Calculated properties

wurtzite zinc sulfide, +2.25% shear, axes [0001] and [1-100]; PBEsol+U (remark: without LO-TO splitting); highest-frequency Γ mode without LO–TO splitting: 336 cm^-1; vs measured: unstrained ZnS (F-43m): highest zone-centre phonon 278 cm⁻¹ (at 16 K, by Raman scattering)
rhombohedral AgTaO3 (silver tantalate) (R-3c); B3LYP; calculated band gap: 3.7 eV
tetragonal Sr3Sc2O6 (I4/mmm), +2.4% equibiaxial strain in (001); DFT-r2SCAN; average in-plane normal stress (+ tensile, − compressive): 5.373 GPa
cubic HfCu3S4 (P-43m); HSEsol; calculated band gap: 0.0 eV
In2AlNSb2 (I-4m2); SCAN+rVV10; E_f: 0.1 eV per atom
cubic Pt7Cu (Fm-3m); DFT-PBEsol; E_f: -0.1 eV per atom
rhombohedral ordered In1.5Al0.5O3 (R-3); DFT-r2SCAN; calculated band gap: 2.4 eV
CsAlSeS (Ama2); PET-OMAD-S (machine-learned potential); cell volume per atom: 35 Å3/atom
hexagonal Sb2Te, +0.75% equibiaxial strain in (10-10); rVV10; lowest Γ-point phonon frequency excluding acoustic modes (imaginary reported as negative): 24.29 cm^-1
tetragonal Ca3BeN2O (P4/mmm); MACE-MPA-0+D3(BJ) (machine-learned potential); E_f: -1.7 eV per atom
tetragonal ScPd2Si2 (I4/mmm); DFT-PBEsol; density of states within about 0.2 eV of the Fermi energy: 0.562 states/eV per atom; arithmetic mean of the Voigt and Reuss shear moduli: 44.48 GPa; Hill-averaged Young's modulus: 121.4 GPa; single-crystal elastic constant C11: 185.8 GPa; single-crystal elastic constant C12: 105.5 GPa; single-crystal elastic constant C13: 139.6 GPa
C54 titanium digermanide (Fddd), +1% (001) biaxial strain, out-of-plane dimension fixed; HSE03; density of states within about 0.2 eV of the Fermi energy: 0.296 states/eV per atom; energy relative to the unstrained structure: 2.209 meV atom⁻¹; average in-plane normal stress (+ tensile, − compressive): 2.271 GPa